Q: What does PBE give for Pb2SnS3 (P-3m1, trigonal)?
A: The unit-cell parameter a is 4.212 Å, the c is 10.32 Å, the mass density is 6.592 g/cm³ and the average nearest-neighbor distance is 2.967 Å.

Q: What does PBEsol give for WMo (Cmmm, orthorhombic) (+1.6% (100) biaxial strain)?
A: The unit-cell parameter a is 3.108 Å, the b-axis lattice constant is 4.518 Å, the c is 4.514 Å, the mass density is 14.66 g/cm³, the average nearest-neighbor distance is 2.740 Å and the distance from molybdenum to the closest atom in its first coordination shell is 2.740 Å.

Q: What does LDA give for In2GaAlO6 (P-6m2) (at 8 GPa)?
A: The unit-cell parameter a is 3.221 Å, the c is 11.71 Å, the mass density is 6.662 g/cm³, the average nearest-neighbor distance is 1.920 Å, the distance from gallium to the closest atom in its first coordination shell is 1.860 Å and the longest center-to-vertex distance in the Ga coordination polyhedron is 1.924 Å.

Task: estimate the PBEsol result for K4HgCS (R3m, rhombohedral) (-1% (0001) biaxial strain).
Answer: unit-cell parameter a 5.319 Å, c 25.17 Å, mass density 3.240 g/cm³, average nearest-neighbor distance 2.689 Å, distance from mercury to the closest atom in its first coordination shell 1.996 Å and longest center-to-vertex distance in the Hg coordination polyhedron 1.996 Å

Q: What does PBE+U give for Rb2K2Ni2O5 (P21/c, monoclinic)?
A: The unit-cell parameter a is 6.781 Å, the b-axis lattice constant is 6.002 Å, the c is 9.967 Å and the angle β between the conventional lattice vectors a and c is 99.80 °.

Task: estimate the PBE+U result for BaMn3SnO9 (P-6c2, hexagonal).
Answer: unit-cell parameter a 7.137 Å and c 10.38 Å

Task: estimate the PBE result for beta-PbO2 (P42/mnm, tetragonal) (uniaxial [001] strain of -3%).
Answer: unit-cell parameter a 5.154 Å, c 3.340 Å, mass density 8.952 g/cm³, average nearest-neighbor distance 2.181 Å, distance from oxygen to the closest atom in its first coordination shell 2.181 Å and longest center-to-vertex distance in the O coordination polyhedron 2.242 Å
Experimentally, unstrained PbO2 (rutile, P42/mnm) has a = 4.946, c = 3.379 Å. Experimentally, unstrained PbO2 (β, P42/mnm) has a density of 9.375 g/cm³ (single crystal).

Q: What does LDA give for Ge2Si (Pmn21)?
A: The unit-cell parameter a is 3.922 Å, the b-axis lattice constant is 11.78 Å, the c is 5.531 Å, the mass density is 4.508 g/cm³, the average nearest-neighbor distance is 2.389 Å and the distance from germanium to the closest atom in its first coordination shell is 2.379 Å.

Task: estimate the PBEsol result for a 2D sheet of Ge4NH4Cl.
Answer: unit-cell parameter a 4.740 Å, b-axis lattice constant 6.815 Å and z_max − z_min of the atomic positions 4.116 Å

Task: estimate the PBEsol result for SrMgHfTiO6 (F-43m, cubic) (at a pressure of 2 GPa).
Answer: unit-cell parameter a 7.879 Å, mass density 5.898 g/cm³, average nearest-neighbor distance 2.102 Å, distance from oxygen to the closest atom in its first coordination shell 1.919 Å, longest center-to-vertex distance in the O coordination polyhedron 2.021 Å and change in cell volume -1.064 %

Q: What does PBEsol give for MgTiGeO5 (Amm2, orthorhombic) (+2.4% (010) biaxial strain)?
A: The unit-cell parameter a is 10.12 Å, the b-axis lattice constant is 3.595 Å, the c is 9.964 Å, the mass density is 4.119 g/cm³, the average nearest-neighbor distance is 1.890 Å and the distance from magnesium to the closest atom in its first coordination shell is 1.988 Å.

Task: estimate the PBE+D3(BJ) result for Sr3Fe2O5Br2 (I4/mmm) (+1.5% uniaxial strain along [001]).
Answer: unit-cell parameter a 3.918 Å, c 25.94 Å, mass density 5.125 g/cm³, average nearest-neighbor distance 2.307 Å, distance from strontium to the closest atom in its first coordination shell 2.539 Å and longest center-to-vertex distance in the Sr coordination polyhedron 2.874 Å
When unstrained Sr3Fe2O5Br2 (I4/mmm) is measured, a = 3.96, c = 25.425 Å (powder XRD).

Task: estimate the r2SCAN result for Hf2TiGeO8 (P2) (-0.75% uniaxial strain along [001]).
Answer: unit-cell parameter a 5.429 Å, b-axis lattice constant 5.457 Å, c 5.648 Å, mass density 6.791 g/cm³, average nearest-neighbor distance 1.929 Å and distance from hafnium to the closest atom in its first coordination shell 2.032 Å

Task: estimate the PBE result for Mo6Co4Ni2C (Fd-3m, cubic).
Answer: unit-cell parameter a 10.86 Å

Q: What does LDA give for TiVO4 (I-4m2, tetragonal) (-1.5% (001) biaxial strain)?
A: The unit-cell parameter a is 3.665 Å, the c is 9.496 Å, the mass density is 4.239 g/cm³, the average nearest-neighbor distance is 1.878 Å, the distance from titanium to the closest atom in its first coordination shell is 1.888 Å and the longest center-to-vertex distance in the Ti coordination polyhedron is 2.008 Å.

Task: estimate the PBE result for a sheet of SnMoS4.
Answer: unit-cell parameter a 3.346 Å, b-axis lattice constant 6.312 Å, average nearest-neighbor distance 2.459 Å and z_max − z_min of the atomic positions 3.139 Å

Task: estimate the PBE result for Ruddlesden-Popper Ba2ZrO4.
Answer: unit-cell parameter a 4.229 Å, c 13.62 Å, mass density 5.861 g/cm³ and average nearest-neighbor distance 2.280 Å
As measured, Ba2ZrO4 (I4/mmm) has a = 4.205, c = 13.587 Å (diffraction).

Task: estimate the PBE result for Co3Ni5B4 (Amm2) (-2% biaxial strain in the (001) plane).
Answer: unit-cell parameter a 4.151 Å, b-axis lattice constant 6.889 Å, c 7.162 Å, mass density 8.328 g/cm³, average nearest-neighbor distance 2.062 Å and distance from boron to the closest atom in its first coordination shell 1.945 Å

Q: What does PBE give for TiSiO4 (P2, monoclinic)?
A: The unit-cell parameter a is 5.923 Å, the b-axis lattice constant is 5.411 Å, the c is 9.381 Å, the mass density is 2.319 g/cm³, the average nearest-neighbor distance is 1.683 Å and the angle β between the conventional lattice vectors a and c is 90.11 °.

Q: What does PBE+U give for Gd12Ni6In (Im-3, cubic)?
A: The unit-cell parameter a is 9.852 Å.
Experiment gives it a = 9.743 Å.

Q: What does PBEsol give for MgZn2O3 (C2/m) (-0.8% uniaxial strain along [100])?
A: The unit-cell parameter a is 15.49 Å, the b-axis lattice constant is 3.016 Å, the c is 5.210 Å, the mass density is 5.863 g/cm³, the average nearest-neighbor distance is 2.110 Å and the distance from magnesium to the closest atom in its first coordination shell is 2.098 Å.

Task: estimate the PBEsol result for NaCuSe (P4/nmm) (+1% uniaxial strain along [110]).
Answer: unit-cell parameter a 4.038 Å, c 6.799 Å, mass density 4.960 g/cm³, average nearest-neighbor distance 2.657 Å, distance from copper to the closest atom in its first coordination shell 2.513 Å and longest center-to-vertex distance in the Cu coordination polyhedron 2.513 Å
In the lab, unstrained NaCuSe (P4/nmm) shows a = 4.1, c = 6.82 Å (diffraction).

Q: What does r2SCAN give for Sc2InAl3N6 (Cm) (-3% biaxial strain in the (001) plane)?
A: The unit-cell parameter a is 9.800 Å, the b-axis lattice constant is 2.955 Å, the c is 9.106 Å, the mass density is 5.152 g/cm³, the average nearest-neighbor distance is 2.035 Å and the distance from nitrogen to the closest atom in its first coordination shell is 1.983 Å.

Q: What does r2SCAN give for AgAl (Pm, monoclinic) (+1.5% (001) biaxial strain)?
A: The unit-cell parameter a is 5.681 Å, the b-axis lattice constant is 2.979 Å, the c is 7.887 Å, the mass density is 6.714 g/cm³, the average nearest-neighbor distance is 2.774 Å and the distance from silver to the closest atom in its first coordination shell is 2.714 Å.